Simulation summary

OFR2 run on Ba3SnO5 (space group P-43m) finished: heat of formation = -2.38 eV atom⁻¹
rev-vdW-DF2 run on Hf2Sn3Se10 (space group P-3m1) finished: calculated band gap E_g = 0.32 eV
r2SCAN run on C40 CrSi2 (space group P6_222) (remark: without LO-TO splitting) finished: highest optical phonon frequency at Γ = 491 cm-1; vs lab value: highest zone-centre phonon 456 cm⁻¹ (the highest Raman-active mode, at 295 K, by Raman spectroscopy, on a single crystal)
HSE06 run on CsBrF6 (space group R-3m), -3% uniaxial strain along [0001] finished: calculated min. direct gap = 5.378 eV, E_strain = 1.681 meV per atom, uniaxial normal stress (compression negative) = -0.391 GPa
WC run on Sc4SbTe3 (space group Pmm2) (remark: doubtful: it includes the strain energy of another functional's geometry) finished: heat of formation = -1.19 eV atom⁻¹
PET-OMat-S (machine-learned potential) run on TaW2CN2 (space group P3m1) (remark: without LO-TO splitting) finished: highest optical phonon frequency at Γ = 702 cm-1
rVV10 run on TiOBr (space group Pmmn) finished: bulk modulus K = 40 GPa; vs lab value: bulk modulus 33.7 GPa (orthorhombic layered oxyhalide, ambient-pressure phase, 300 K, synchrotron x-ray powder diffraction)
TM run on ZnSc4As4S (space group R3m) finished: calculated min. direct gap = 1.278 eV
GFN1-xTB (tight binding) run on Al4P3Bi (space group I-42m) finished: lowest zone-center optical phonon frequency (negative if imaginary) = 66.63 cm-1
vdW-DF3-opt1 run on LaPtAu2 (space group C2/c), under uniaxial strain of +2.4% in the [100] direction, other dimensions fixed finished: calculated band gap E_g = 0.00 eV
r2SCAN run on ZrNi7 (space group P-6m2) finished: second-order elastic constant C13 = 142.6 GPa, second-order elastic constant C33 = 306.1 GPa, second-order elastic constant C44 = 53.95 GPa, largest atomic spin magnetic moment = 0.695 μ_B, ν_VRH = 0.364, longitudinal sound velocity v_l (polycrystalline) = 5.511 km/s
vdW-DF2 run on RuNi4Si5 (space group Cmmm) finished: density of states within about 0.2 eV of the Fermi energy = 0.344 states/eV per atom
PBEsol+DMFT run on Pd3O8 (space group R-3), using the Ni3O8 cell parameters finished: maximum long-time d-shell magnetic moment in the paramagnetic phase = 0.310 μ_B, largest instantaneous d-shell magnetic moment = 1.166 μ_B, ratio of the quasiparticle effective mass to the band mass = 1.626
PBEsol run on IrTaO4 (space group P2/c) finished: m_e* = 0.64 m_0
PBEsol run on BaSbH (space group P1), -1.5% (010) biaxial strain (remark: doubtful: the gap is so narrow that the bands may be inverted) finished: directionally averaged hole effective mass (harmonic mean) = 0.374 m_0
EAM (force field) run on Fe3Co3Ni4 (space group P3m1) finished: volume = 11.2 Å³/atom
PET-OMat-S (machine-learned potential) run on ZnHgSe2 (space group P-4m2) finished: heat of formation = -0.43 eV atom⁻¹
HSE06 run on Sc2GeSe4 (space group C2/m) finished: a-axis lattice constant = 14.61 Å, lattice constant b = 3.885 Å, c-axis length = 6.730 Å, calculated density = 4.619 g/cm³, ⟨d_NN⟩ = 2.689 Å
MACE-MPA-0 (machine-learned potential) run on LaMnAl (space group Imma) finished: volume = 20.9 Å³/atom
PBEsol run on MgPb2S2Se (space group I4mm) finished: volume = 24.5 Å³/atom
r2SCAN run on WAlO4 (space group Pmmm) finished: heat of formation = -2.49 eV atom⁻¹
MACE-MPA-0 (machine-learned potential) run on CSe2 (space group P-3m1) (remark: doubtful: it includes the strain energy of another functional's geometry) finished: ΔE relative to R-3c = 724.9 meV per atom
PBEsol run on Cu3ZnAl2 (space group Imma) finished: heat of formation = -0.17 eV atom⁻¹
LDA run on L1₂-ordered Pt3Ag (remark: doubtful) finished: density of states within about 0.2 eV of the Fermi energy = 0.950 states/eV per atom